Simulation summary

We ran DFT-PBEsol on NbBa₂InO₆ [P4/mmm, no. 123] (remark: without LO-TO splitting) and found that its top zone-centre optical mode is 724 cm-1. We ran SevenNet-0 (machine-learned potential) on HfNb₃O₈ [C222, no. 21] (remark: doubtful: it relaxed to a cell whose proportions differ from the given one's by over 8%; without LO-TO splitting) and found that its top zone-centre optical mode is 653 cm-1. Measurements on unstrained Ge3N4 (Fd-3m) find a highest zone-centre phonon of 854 cm⁻¹ (polycrystal, Raman). We ran PET-MAD-S 1.6 (machine-learned potential) on γ-germanium nitride [Fd-3m, no. 227] (+1.5% biaxial strain in the (001) plane, other dimensions held) (remark: without LO-TO splitting) and found that its top zone-centre optical mode is 812 cm-1. We ran SevenNet-0 (machine-learned potential) on Sr2TiBiO6 [P4/mmm] (remark: without LO-TO splitting) and found that its top zone-centre optical mode is 683 cm-1. We ran PET-MAD-S 1.6 (machine-learned potential) on ZnK₂F₂Cl₂ [I4/mmm, no. 139] (remark: without LO-TO splitting) and found that its top zone-centre optical mode is 487 cm-1. We ran rev-vdW-DF2 on PdSeS [Pca2₁, no. 29] (remark: without LO-TO splitting) and found that its top zone-centre optical mode is 354 cm-1. We ran SevenNet-l3i5 (machine-learned potential) on Ta₃HfC₂N₂ [P3m1, no. 156] (remark: without LO-TO splitting) and found that its top zone-centre optical mode is 484 cm-1. We ran DFT-PBE on tetragonal ZrOS [P4/nmm] (+0.75% biaxial strain in the (001) plane) (remark: without LO-TO splitting) and found that its top zone-centre optical mode is 539 cm-1. Experimentally, unstrained ZnS (F-43m) has a highest zone-centre phonon of 277.5 cm⁻¹ (16 K, Raman scattering). We ran DFT-PBEsol on cubic zinc sulfide (+1% biaxial strain in the (001) plane) (remark: without LO-TO splitting) and found that its top zone-centre optical mode is 279 cm-1. When B₂NP [P-6m2, no. 187] is calculated with r2SCAN+rVV10 (remark: without LO-TO splitting), the top zone-centre optical mode is 1368 cm-1. We ran SevenNet-0 (machine-learned potential) on CaAl2Si2 [P-3m1] (remark: without LO-TO splitting) and found that its top zone-centre optical mode is 345 cm-1. When GaInAsP [Pmm2, no. 25] is calculated with DFT-PBE (remark: without LO-TO splitting), the top zone-centre optical mode is 306 cm-1. When MoTaN₂ [P-6m2, no. 187] is calculated with MACE-MPA-0 (machine-learned potential) (remark: without LO-TO splitting), the top zone-centre optical mode is 489 cm-1. When Sr3Nb2ZrO9 [P-3m1] is calculated with SevenNet-l3i5 (machine-learned potential) (remark: without LO-TO splitting), the top zone-centre optical mode is 729 cm-1. We ran PET-OMat-S (machine-learned potential) on Ni4InGaZn2 [Pmmm] (remark: without LO-TO splitting) and found that its top zone-centre optical mode is 255 cm-1. In experiments on unstrained CuGaO2 (rhombohedral delafossite, R-3m), the highest zone-centre phonon is 729 cm⁻¹ (Raman spectroscopy). When CuGaO2 [R-3m] (on the lattice of CuAlO2) is calculated with DFT-PBEsol (remark: without LO-TO splitting), the top zone-centre optical mode is 791 cm-1.